Simulation summary

We ran r²SCAN on SrCa2Y6O12 (space group P-6) and found that its BTE-calculated LTC along the a axis at 300 K using r2SCAN is 1.28 W/(m·K), its lattice thermal cond. κ_latt ∥ b (T = 300 K, r2SCAN, Boltzmann eq.) is 1.28 W/(m·K), its c-axis lattice thermal conductivity at 300 K from the Boltzmann transport equation with r2SCAN is 2.87 W/(m·K), its mean free path above which phonons carry half of the heat at 300 K (Boltzmann transport, r²SCAN) is 2.6 nm, its κL (avg., isotopically pure, 300 K, r2SCAN-BTE) is 1.81 W/(m·K) and its four-phonon scattering fraction for heat-carrying modes at 300 K from the Boltzmann transport equation with r2SCAN is 13.0 %.

We ran r2SCAN+rVV10 on ordered In0.5Ga0.5As0.5P0.5 (space group R3m) and found that its BTE-calculated LTC along the a axis at 300 K using r2SCAN is 22.57 W/(m·K), its lattice thermal cond. κ_latt ∥ b (T = 300 K, r2SCAN, Boltzmann eq.) is 22.57 W/(m·K), its c-axis lattice thermal conductivity at 300 K from the Boltzmann transport equation with r2SCAN is 20.34 W/(m·K), its mean free path above which phonons carry half of the heat at 300 K (Boltzmann transport, r²SCAN) is 238.6 nm, its κL (avg., isotopically pure, 300 K, r2SCAN-BTE) is 22.01 W/(m·K) and its four-phonon scattering fraction for heat-carrying modes at 300 K from the Boltzmann transport equation with r2SCAN is 14.3 %.

When In2Ti2O7 (space group C2/m) is calculated with r²SCAN, the BTE-calculated LTC along the a axis at 300 K using r2SCAN is 6.47 W/(m·K), the lattice thermal cond. κ_latt ∥ b (T = 300 K, r2SCAN, Boltzmann eq.) is 5.81 W/(m·K), the c-axis lattice thermal conductivity at 300 K from the Boltzmann transport equation with r2SCAN is 6.14 W/(m·K), the mean free path above which phonons carry half of the heat at 300 K (Boltzmann transport, r²SCAN) is 45.7 nm, the κL (avg., isotopically pure, 300 K, r2SCAN-BTE) is 6.14 W/(m·K) and the four-phonon scattering fraction for heat-carrying modes at 300 K from the Boltzmann transport equation with r2SCAN is 11.8 %.

When NbP (space group I4_1md) is calculated with r²SCAN (remark: without scattering by electrons; metallic, and in good metals electrons carry most of the heat; the lattice part leaves out scattering by electrons, so may be too high), the BTE-calculated LTC along the a axis at 300 K using r2SCAN is 57.72 W/(m·K), the lattice thermal cond. κ_latt ∥ b (T = 300 K, r2SCAN, Boltzmann eq.) is 57.72 W/(m·K), the c-axis lattice thermal conductivity at 300 K from the Boltzmann transport equation with r2SCAN is 38.80 W/(m·K), the κL (avg., isotopically pure, 300 K, r2SCAN-BTE) is 51.41 W/(m·K) and the lattice contribution to the thermal conductivity at 300 K, maximized over direction (Boltzmann equation, r2SCAN functional) is 57.72 W/(m·K).

We ran r2SCAN+rVV10 on FeNbTe3 (space group P2_1/m) (remark: without scattering by spins) and found that its BTE-calculated LTC along the a axis at 300 K using r2SCAN is 1.61 W/(m·K), its lattice thermal cond. κ_latt ∥ b (T = 300 K, r2SCAN, Boltzmann eq.) is 7.46 W/(m·K), its c-axis lattice thermal conductivity at 300 K from the Boltzmann transport equation with r2SCAN is 4.47 W/(m·K), its κL (avg., isotopically pure, 300 K, r2SCAN-BTE) is 4.37 W/(m·K) and its κ_lat along the highest-conductivity axis (T = 300 K, r2SCAN+rVV10) is 7.5 W/(m·K).

We ran r2SCAN+rVV10 on Cd2GeSe4 (space group I-42m) and found that its BTE-calculated LTC along the a axis at 300 K using r2SCAN is 2.35 W/(m·K), its lattice thermal cond. κ_latt ∥ b (T = 300 K, r2SCAN, Boltzmann eq.) is 2.35 W/(m·K), its c-axis lattice thermal conductivity at 300 K from the Boltzmann transport equation with r2SCAN is 3.55 W/(m·K), its mean free path above which phonons carry half of the heat at 300 K (Boltzmann transport, r²SCAN) is 68.1 nm, its κL (avg., isotopically pure, 300 K, r2SCAN-BTE) is 2.78 W/(m·K) and its four-phonon scattering fraction for heat-carrying modes at 300 K from the Boltzmann transport equation with r2SCAN is 15.9 %.

When BaBi2O4 (space group C2/m) is calculated with r2SCAN+rVV10, the BTE-calculated LTC along the a axis at 300 K using r2SCAN is 0.93 W/(m·K), the lattice thermal cond. κ_latt ∥ b (T = 300 K, r2SCAN, Boltzmann eq.) is 5.04 W/(m·K), the c-axis lattice thermal conductivity at 300 K from the Boltzmann transport equation with r2SCAN is 1.31 W/(m·K), the mean free path above which phonons carry half of the heat at 300 K (Boltzmann transport, r²SCAN) is 10.1 nm, the κL (avg., isotopically pure, 300 K, r2SCAN-BTE) is 2.43 W/(m·K) and the four-phonon scattering fraction for heat-carrying modes at 300 K from the Boltzmann transport equation with r2SCAN is 9.0 %.

Experimentally, SnS (Pnma) has a thermal conductivity of 2.42 W/(m K) (single crystal, 300 K, light flash and DSC) and a thermal conductivity of 1.918 W/(m K) (polycrystal, 99% dense, 323 K, total conductivity from thermal diffusivity). When SnS (space group Pnma) is calculated with r2SCAN+rVV10, the BTE-calculated LTC along the a axis at 300 K using r2SCAN is 1.43 W/(m·K), the lattice thermal cond. κ_latt ∥ b (T = 300 K, r2SCAN, Boltzmann eq.) is 4.19 W/(m·K), the c-axis lattice thermal conductivity at 300 K from the Boltzmann transport equation with r2SCAN is 1.78 W/(m·K), the mean free path above which phonons carry half of the heat at 300 K (Boltzmann transport, r²SCAN) is 12.5 nm, the κL (avg., isotopically pure, 300 K, r2SCAN-BTE) is 2.52 W/(m·K) and the four-phonon scattering fraction for heat-carrying modes at 300 K from the Boltzmann transport equation with r2SCAN is 10.0 %.

Experiment gives TiNiSn (F-43m) a thermal conductivity of 9 W/(m K) (half-Heusler, 298 K, total, approximate) and a thermal conductivity of 9.3 W/(m K) (300 K). When half-Heusler TiNiSn is calculated with r²SCAN, the BTE-calculated LTC along the a axis at 300 K using r2SCAN is 17.69 W/(m·K), the lattice thermal cond. κ_latt ∥ b (T = 300 K, r2SCAN, Boltzmann eq.) is 17.69 W/(m·K), the c-axis lattice thermal conductivity at 300 K from the Boltzmann transport equation with r2SCAN is 17.69 W/(m·K), the mean free path above which phonons carry half of the heat at 300 K (Boltzmann transport, r²SCAN) is 102.9 nm, the κL (avg., isotopically pure, 300 K, r2SCAN-BTE) is 18.69 W/(m·K) and the four-phonon scattering fraction for heat-carrying modes at 300 K from the Boltzmann transport equation with r2SCAN is 3.2 %.

When ordered Mg0.5Cd0.5Se (space group P-4m2) is calculated with r2SCAN+rVV10, the BTE-calculated LTC along the a axis at 300 K using r2SCAN is 7.21 W/(m·K), the lattice thermal cond. κ_latt ∥ b (T = 300 K, r2SCAN, Boltzmann eq.) is 7.21 W/(m·K), the c-axis lattice thermal conductivity at 300 K from the Boltzmann transport equation with r2SCAN is 6.02 W/(m·K), the mean free path above which phonons carry half of the heat at 300 K (Boltzmann transport, r²SCAN) is 72.2 nm, the κL (avg., isotopically pure, 300 K, r2SCAN-BTE) is 7.03 W/(m·K) and the four-phonon scattering fraction for heat-carrying modes at 300 K from the Boltzmann transport equation with r2SCAN is 21.3 %.

When Y2CTe (space group P63/mmc) is calculated with r²SCAN (remark: without scattering by electrons; metallic, and in good metals electrons carry most of the heat; the lattice part leaves out scattering by electrons, so may be too high), the BTE-calculated LTC along the a axis at 300 K using r2SCAN is 5.31 W/(m·K), the lattice thermal cond. κ_latt ∥ b (T = 300 K, r2SCAN, Boltzmann eq.) is 5.31 W/(m·K), the c-axis lattice thermal conductivity at 300 K from the Boltzmann transport equation with r2SCAN is 6.04 W/(m·K), the κL (avg., isotopically pure, 300 K, r2SCAN-BTE) is 5.66 W/(m·K) and the lattice contribution to the thermal conductivity at 300 K, maximized over direction (Boltzmann equation, r2SCAN functional) is 6.04 W/(m·K).

When NaReO4 (space group I4_1/a) is calculated with r²SCAN, the BTE-calculated LTC along the a axis at 300 K using r2SCAN is 0.93 W/(m·K), the lattice thermal cond. κ_latt ∥ b (T = 300 K, r2SCAN, Boltzmann eq.) is 0.93 W/(m·K), the c-axis lattice thermal conductivity at 300 K from the Boltzmann transport equation with r2SCAN is 0.85 W/(m·K), the mean free path above which phonons carry half of the heat at 300 K (Boltzmann transport, r²SCAN) is 3.8 nm, the κL (avg., isotopically pure, 300 K, r2SCAN-BTE) is 0.91 W/(m·K) and the four-phonon scattering fraction for heat-carrying modes at 300 K from the Boltzmann transport equation with r2SCAN is 20.6 %.

We ran r²SCAN on PbHg2O4 (space group C2/m) and found that its BTE-calculated LTC along the a axis at 300 K using r2SCAN is 10.37 W/(m·K), its lattice thermal cond. κ_latt ∥ b (T = 300 K, r2SCAN, Boltzmann eq.) is 5.78 W/(m·K), its c-axis lattice thermal conductivity at 300 K from the Boltzmann transport equation with r2SCAN is 4.71 W/(m·K), its mean free path above which phonons carry half of the heat at 300 K (Boltzmann transport, r²SCAN) is 35.4 nm, its κL (avg., isotopically pure, 300 K, r2SCAN-BTE) is 6.60 W/(m·K) and its four-phonon scattering fraction for heat-carrying modes at 300 K from the Boltzmann transport equation with r2SCAN is 9.8 %.

When Cu2ZnSiTe2Se2 (space group C2) is calculated with r²SCAN, the BTE-calculated LTC along the a axis at 300 K using r2SCAN is 5.55 W/(m·K), the lattice thermal cond. κ_latt ∥ b (T = 300 K, r2SCAN, Boltzmann eq.) is 5.93 W/(m·K), the c-axis lattice thermal conductivity at 300 K from the Boltzmann transport equation with r2SCAN is 6.01 W/(m·K), the mean free path above which phonons carry half of the heat at 300 K (Boltzmann transport, r²SCAN) is 127.2 nm, the κL (avg., isotopically pure, 300 K, r2SCAN-BTE) is 5.81 W/(m·K) and the four-phonon scattering fraction for heat-carrying modes at 300 K from the Boltzmann transport equation with r2SCAN is 12.5 %.

When SiTe (space group Cmc2_1) is calculated with r2SCAN+rVV10, the BTE-calculated LTC along the a axis at 300 K using r2SCAN is 13.21 W/(m·K), the lattice thermal cond. κ_latt ∥ b (T = 300 K, r2SCAN, Boltzmann eq.) is 1.58 W/(m·K), the c-axis lattice thermal conductivity at 300 K from the Boltzmann transport equation with r2SCAN is 13.85 W/(m·K), the mean free path above which phonons carry half of the heat at 300 K (Boltzmann transport, r²SCAN) is 27.7 nm, the κL (avg., isotopically pure, 300 K, r2SCAN-BTE) is 10.05 W/(m·K) and the four-phonon scattering fraction for heat-carrying modes at 300 K from the Boltzmann transport equation with r2SCAN is 10.0 %.

We ran r²SCAN on CaAs2P (space group P-1) (remark: without scattering by electrons) and found that its BTE-calculated LTC along the a axis at 300 K using r2SCAN is 2.60 W/(m·K), its lattice thermal cond. κ_latt ∥ b (T = 300 K, r2SCAN, Boltzmann eq.) is 3.16 W/(m·K), its c-axis lattice thermal conductivity at 300 K from the Boltzmann transport equation with r2SCAN is 4.29 W/(m·K), its κL (avg., isotopically pure, 300 K, r2SCAN-BTE) is 3.27 W/(m·K) and its lattice contribution to the thermal conductivity at 300 K, maximized over direction (Boltzmann equation, r2SCAN functional) is 4.34 W/(m·K).

We ran r2SCAN+rVV10 on CaBi2O4 (space group C2/m) and found that its BTE-calculated LTC along the a axis at 300 K using r2SCAN is 2.82 W/(m·K), its lattice thermal cond. κ_latt ∥ b (T = 300 K, r2SCAN, Boltzmann eq.) is 6.38 W/(m·K), its c-axis lattice thermal conductivity at 300 K from the Boltzmann transport equation with r2SCAN is 3.28 W/(m·K), its mean free path above which phonons carry half of the heat at 300 K (Boltzmann transport, r²SCAN) is 14.7 nm, its κL (avg., isotopically pure, 300 K, r2SCAN-BTE) is 4.14 W/(m·K) and its four-phonon scattering fraction for heat-carrying modes at 300 K from the Boltzmann transport equation with r2SCAN is 10.5 %.

We ran r2SCAN+rVV10 on ordered Hg0.5Zn0.5Te (space group I-42d) and found that its BTE-calculated LTC along the a axis at 300 K using r2SCAN is 1.05 W/(m·K), its lattice thermal cond. κ_latt ∥ b (T = 300 K, r2SCAN, Boltzmann eq.) is 1.05 W/(m·K), its c-axis lattice thermal conductivity at 300 K from the Boltzmann transport equation with r2SCAN is 1.12 W/(m·K), its mean free path above which phonons carry half of the heat at 300 K (Boltzmann transport, r²SCAN) is 41.3 nm, its κL (avg., isotopically pure, 300 K, r2SCAN-BTE) is 1.08 W/(m·K) and its four-phonon scattering fraction for heat-carrying modes at 300 K from the Boltzmann transport equation with r2SCAN is 32.4 %.

We ran r²SCAN on Ba2SnSe3F2 (space group Pnma) and found that its BTE-calculated LTC along the a axis at 300 K using r2SCAN is 1.99 W/(m·K), its lattice thermal cond. κ_latt ∥ b (T = 300 K, r2SCAN, Boltzmann eq.) is 1.57 W/(m·K), its c-axis lattice thermal conductivity at 300 K from the Boltzmann transport equation with r2SCAN is 1.37 W/(m·K), its mean free path above which phonons carry half of the heat at 300 K (Boltzmann transport, r²SCAN) is 22.0 nm, its κL (avg., isotopically pure, 300 K, r2SCAN-BTE) is 1.67 W/(m·K) and its four-phonon scattering fraction for heat-carrying modes at 300 K from the Boltzmann transport equation with r2SCAN is 6.4 %.

When CuVF6 (space group P-1) is calculated with r²SCAN (remark: without scattering by spins), the BTE-calculated LTC along the a axis at 300 K using r2SCAN is 4.13 W/(m·K), the lattice thermal cond. κ_latt ∥ b (T = 300 K, r2SCAN, Boltzmann eq.) is 3.17 W/(m·K), the c-axis lattice thermal conductivity at 300 K from the Boltzmann transport equation with r2SCAN is 6.10 W/(m·K), the κL (avg., isotopically pure, 300 K, r2SCAN-BTE) is 4.10 W/(m·K) and the lattice contribution to the thermal conductivity at 300 K, maximized over direction (Boltzmann equation, r2SCAN functional) is 6.11 W/(m·K).

We ran r2SCAN+rVV10 on alpha-Al4SiC4 and found that its BTE-calculated LTC along the a axis at 300 K using r2SCAN is 33.59 W/(m·K), its lattice thermal cond. κ_latt ∥ b (T = 300 K, r2SCAN, Boltzmann eq.) is 33.59 W/(m·K), its c-axis lattice thermal conductivity at 300 K from the Boltzmann transport equation with r2SCAN is 20.79 W/(m·K), its mean free path above which phonons carry half of the heat at 300 K (Boltzmann transport, r²SCAN) is 48.7 nm, its κL (avg., isotopically pure, 300 K, r2SCAN-BTE) is 29.57 W/(m·K) and its four-phonon scattering fraction for heat-carrying modes at 300 K from the Boltzmann transport equation with r2SCAN is 3.0 %.

When La3FeO6 (space group Cmc2_1) is calculated with r²SCAN (remark: without scattering by spins), the BTE-calculated LTC along the a axis at 300 K using r2SCAN is 2.93 W/(m·K), the lattice thermal cond. κ_latt ∥ b (T = 300 K, r2SCAN, Boltzmann eq.) is 2.47 W/(m·K), the c-axis lattice thermal conductivity at 300 K from the Boltzmann transport equation with r2SCAN is 3.98 W/(m·K), the κL (avg., isotopically pure, 300 K, r2SCAN-BTE) is 3.13 W/(m·K) and the lattice contribution to the thermal conductivity at 300 K, maximized over direction (Boltzmann equation, r2SCAN functional) is 3.98 W/(m·K).

When Te (P3121) is measured, the thermal conductivity is 1.97 W/(m K) (in the basal plane, 295 K) and the thermal conductivity is 0.0338 W/(cm K) (rhombohedral, along c, 300 K). When trigonal Te (space group P3121) is calculated with r2SCAN+rVV10, the BTE-calculated LTC along the a axis at 300 K using r2SCAN is 1.18 W/(m·K), the lattice thermal cond. κ_latt ∥ b (T = 300 K, r2SCAN, Boltzmann eq.) is 1.18 W/(m·K), the c-axis lattice thermal conductivity at 300 K from the Boltzmann transport equation with r2SCAN is 2.50 W/(m·K), the mean free path above which phonons carry half of the heat at 300 K (Boltzmann transport, r²SCAN) is 22.7 nm, the κL (avg., isotopically pure, 300 K, r2SCAN-BTE) is 1.64 W/(m·K) and the four-phonon scattering fraction for heat-carrying modes at 300 K from the Boltzmann transport equation with r2SCAN is 8.0 %.

We ran r²SCAN on chalcopyrite NaPN2 and found that its BTE-calculated LTC along the a axis at 300 K using r2SCAN is 18.50 W/(m·K), its lattice thermal cond. κ_latt ∥ b (T = 300 K, r2SCAN, Boltzmann eq.) is 18.50 W/(m·K), its c-axis lattice thermal conductivity at 300 K from the Boltzmann transport equation with r2SCAN is 16.85 W/(m·K), its mean free path above which phonons carry half of the heat at 300 K (Boltzmann transport, r²SCAN) is 71.2 nm, its κL (avg., isotopically pure, 300 K, r2SCAN-BTE) is 17.96 W/(m·K) and its four-phonon scattering fraction for heat-carrying modes at 300 K from the Boltzmann transport equation with r2SCAN is 7.2 %.

We ran r2SCAN+rVV10 on PbGa2O4 (space group Ama2) and found that its BTE-calculated LTC along the a axis at 300 K using r2SCAN is 1.35 W/(m·K), its lattice thermal cond. κ_latt ∥ b (T = 300 K, r2SCAN, Boltzmann eq.) is 1.49 W/(m·K), its c-axis lattice thermal conductivity at 300 K from the Boltzmann transport equation with r2SCAN is 1.49 W/(m·K), its mean free path above which phonons carry half of the heat at 300 K (Boltzmann transport, r²SCAN) is 9.3 nm, its κL (avg., isotopically pure, 300 K, r2SCAN-BTE) is 1.45 W/(m·K) and its four-phonon scattering fraction for heat-carrying modes at 300 K from the Boltzmann transport equation with r2SCAN is 25.8 %.

When La2S3 (phase not stated) is measured, the thermal conductivity is 2.3 W/(m K) (293 K). We ran r2SCAN+rVV10 on α-La2S3 and found that its BTE-calculated LTC along the a axis at 300 K using r2SCAN is 2.64 W/(m·K), its lattice thermal cond. κ_latt ∥ b (T = 300 K, r2SCAN, Boltzmann eq.) is 3.85 W/(m·K), its c-axis lattice thermal conductivity at 300 K from the Boltzmann transport equation with r2SCAN is 2.05 W/(m·K), its mean free path above which phonons carry half of the heat at 300 K (Boltzmann transport, r²SCAN) is 21.2 nm, its κL (avg., isotopically pure, 300 K, r2SCAN-BTE) is 2.85 W/(m·K) and its four-phonon scattering fraction for heat-carrying modes at 300 K from the Boltzmann transport equation with r2SCAN is 4.0 %.

When Ga2SnTe (space group I-42d) is calculated with r2SCAN+rVV10, the BTE-calculated LTC along the a axis at 300 K using r2SCAN is 9.71 W/(m·K), the lattice thermal cond. κ_latt ∥ b (T = 300 K, r2SCAN, Boltzmann eq.) is 9.71 W/(m·K), the c-axis lattice thermal conductivity at 300 K from the Boltzmann transport equation with r2SCAN is 8.45 W/(m·K), the mean free path above which phonons carry half of the heat at 300 K (Boltzmann transport, r²SCAN) is 146.1 nm, the κL (avg., isotopically pure, 300 K, r2SCAN-BTE) is 9.45 W/(m·K) and the four-phonon scattering fraction for heat-carrying modes at 300 K from the Boltzmann transport equation with r2SCAN is 13.5 %.

We ran r²SCAN on Cu2CdSiSe2S2 (space group C2) and found that its BTE-calculated LTC along the a axis at 300 K using r2SCAN is 3.05 W/(m·K), its lattice thermal cond. κ_latt ∥ b (T = 300 K, r2SCAN, Boltzmann eq.) is 3.39 W/(m·K), its c-axis lattice thermal conductivity at 300 K from the Boltzmann transport equation with r2SCAN is 3.51 W/(m·K), its mean free path above which phonons carry half of the heat at 300 K (Boltzmann transport, r²SCAN) is 118.6 nm, its κL (avg., isotopically pure, 300 K, r2SCAN-BTE) is 3.31 W/(m·K) and its four-phonon scattering fraction for heat-carrying modes at 300 K from the Boltzmann transport equation with r2SCAN is 15.1 %.

When CsLaTe2 (space group R-3m) is calculated with r2SCAN+rVV10, the BTE-calculated LTC along the a axis at 300 K using r2SCAN is 2.08 W/(m·K), the lattice thermal cond. κ_latt ∥ b (T = 300 K, r2SCAN, Boltzmann eq.) is 2.08 W/(m·K), the c-axis lattice thermal conductivity at 300 K from the Boltzmann transport equation with r2SCAN is 1.68 W/(m·K), the mean free path above which phonons carry half of the heat at 300 K (Boltzmann transport, r²SCAN) is 16.0 nm, the κL (avg., isotopically pure, 300 K, r2SCAN-BTE) is 1.96 W/(m·K) and the four-phonon scattering fraction for heat-carrying modes at 300 K from the Boltzmann transport equation with r2SCAN is 10.2 %.

When Y2FeSbO7 (space group Imma) is calculated with r²SCAN (remark: without scattering by spins), the BTE-calculated LTC along the a axis at 300 K using r2SCAN is 1.99 W/(m·K), the lattice thermal cond. κ_latt ∥ b (T = 300 K, r2SCAN, Boltzmann eq.) is 2.26 W/(m·K), the c-axis lattice thermal conductivity at 300 K from the Boltzmann transport equation with r2SCAN is 2.33 W/(m·K), the κL (avg., isotopically pure, 300 K, r2SCAN-BTE) is 2.19 W/(m·K) and the lattice contribution to the thermal conductivity at 300 K, maximized over direction (Boltzmann equation, r2SCAN functional) is 2.33 W/(m·K).

We ran r²SCAN on Sr3(BO3)2 (space group R-3c) and found that its BTE-calculated LTC along the a axis at 300 K using r2SCAN is 1.32 W/(m·K), its lattice thermal cond. κ_latt ∥ b (T = 300 K, r2SCAN, Boltzmann eq.) is 1.32 W/(m·K), its c-axis lattice thermal conductivity at 300 K from the Boltzmann transport equation with r2SCAN is 1.21 W/(m·K), its mean free path above which phonons carry half of the heat at 300 K (Boltzmann transport, r²SCAN) is 1.8 nm, its κL (avg., isotopically pure, 300 K, r2SCAN-BTE) is 1.38 W/(m·K) and its four-phonon scattering fraction for heat-carrying modes at 300 K from the Boltzmann transport equation with r2SCAN is 26.3 %.

When NaAg3HfTe4 (space group P-43m) is calculated with r²SCAN, the BTE-calculated LTC along the a axis at 300 K using r2SCAN is 0.81 W/(m·K), the lattice thermal cond. κ_latt ∥ b (T = 300 K, r2SCAN, Boltzmann eq.) is 0.81 W/(m·K), the c-axis lattice thermal conductivity at 300 K from the Boltzmann transport equation with r2SCAN is 0.81 W/(m·K), the mean free path above which phonons carry half of the heat at 300 K (Boltzmann transport, r²SCAN) is 18.7 nm, the κL (avg., isotopically pure, 300 K, r2SCAN-BTE) is 0.82 W/(m·K) and the four-phonon scattering fraction for heat-carrying modes at 300 K from the Boltzmann transport equation with r2SCAN is 25.5 %.